At the OFR2 level, tetragonal TaNbPt3 (No. 99) shows a calculated band gap of 0.00 eV. According to r²SCAN+D3(BJ), C8H4As2 (P21/c) has a formation energy of 0.37 eV per atom. According to MS-B86bl, monoclinic ordered Cu2GeSe0.5S0.5Te2 (No. 8) has a density of states within about 0.4 eV of the Fermi level of 0.291 states/eV per atom. At the vdW-DF-C09 level, tetragonal RuPt (No. 123) (+3.38% [001]/[100] shear strain) (remark: without LO-TO splitting) shows a highest zone-center phonon of 219 cm⁻¹. At the PBEsol level, A15 Cr3Rh (No. 223) (biaxially strained by -1% in the (001) plane) shows a volume of 11.8 Å³ per atom. According to SOGGA, rhombohedral Mg2ScWO6 (No. 146) (ordered R3 structure with 12% unlike-atom pairs) (remark: doubtful: it includes the strain energy of another functional's geometry) has an energy relative to the R3 order with 100% unlike pairs of 157.8 meV/atom. At the HSE06 level, Al7PAs4Sb2 (R3m) shows a volume of 24.3 Å³ per atom. At the SOGGA level, Ca2MgGeN (P4/mmm) shows a formation energy of -0.70 eV per atom. At the r2SCAN level, tetragonal BaHfPb2O6 (No. 99) (remark: doubtful) shows a hole mass (harmonic mean over directions) of 0.683 m_e. According to PBEsol, Li7Mn5O12 (P2/m) has a lattice constant a of 4.860 Å, a lattice constant b of 8.433 Å, a lattice constant c of 5.006 Å, a density of 4.407 g/cm³, a mean distance to the nearest neighbour of 1.940 Å and a β of the conventional cell of 108.8 °. According to PBEsol+D3(BJ), monoclinic LiCdInSe3 (No. 8) (biaxially strained by +1% in the (010) plane) has a calculated band gap of 1.03 eV. At the MACE-MPA-0 (machine-learned potential) level, GeSb2S4 (I-4m2) shows a volume of 23.4 Å³ per atom. According to r2SCAN, orthorhombic Gd3Si7 (No. 65) has a formation energy of -0.34 eV per atom. At the PBEsol level, tetragonal NpFe2Si2 (No. 139) (biaxially strained by +3% in the (001) plane) shows a lattice constant a of 4.024 Å, a lattice constant c of 9.072 Å, a density of 9.155 g/cm³, a mean distance to the nearest neighbour of 2.428 Å, a shortest distance from Si to its first shell of neighbours of 2.277 Å and a longest distance from Si to its first shell of neighbours of 2.405 Å. Experiment gives unstrained NpFe2Si2 (ThCr2Si2 type, I4/mmm) a = 3.87 Å. At the PBEsol+U level, tetragonal Sr3Li2Fe2O5Se2 (No. 139) (remark: doubtful: so small a gap may close between the k-points) shows a calculated band gap of 0.10 eV. According to BEEF-vdW, orthorhombic ZrInSn (No. 63) has a density of states within about 0.2 eV of the Fermi level of 0.523 states/eV per atom. According to PBEsol, PbCdSe2 (P3m1) has a lowest optical phonon at the zone centre (negative if imaginary) of 11.60 cm⁻¹. At the PBEsol level, Sr2Cr2O5 (Pmmm) (spins alternating (001) planes) (remark: doubtful) shows a magnetic moment of 0.06 μB per atom. At the PET-OMat-S (machine-learned potential) level, rhombohedral MgPb3Se2Te2 (No. 160) shows a lowest optical phonon at the zone centre (negative if imaginary) of 33.46 cm⁻¹. At the SevenNet-l3i5 (machine-learned potential) level, Ca2Ir4LiSi3 (P-4m2) shows a formation energy of -0.82 eV per atom. At the PBEsol level, X2-yttrium orthosilicate (No. 15) (biaxially strained by +1% in the (001) plane) shows a volume of 13.4 Å³ per atom. Measurements on unstrained Y2SiO5 (C2/c) find a volume of 13.83 Å³/atom (diffraction). According to SevenNet-0 (machine-learned potential), CrZrNbN3 (I4mm) (remark: without LO-TO splitting) has a highest zone-center phonon of 510 cm⁻¹. At the SevenNet-0 (machine-learned potential) level, orthorhombic ordered BaS0.2Se0.8 (No. 71) shows a formation energy of -2.11 eV per atom. At the B1WC level, monoclinic ordered Ge0.5Sn0.5Se0.25Te0.75 (No. 12) (remark: doubtful) shows a calculated smallest direct gap of 0.524 eV.